Computed values

| formula | space group | theory | result | lab value |
|---|---|---|---|---|
| WC-type ruthenium monoboride | - | DFT (PBEsol) | bulk modulus B$_{0}$ 334 GPa | bulk modulus 261 GPa (powder) |
| Pb2Sn2SSe3 | Pmm2 | WC | heat of formation -0.55 eV/atom | - |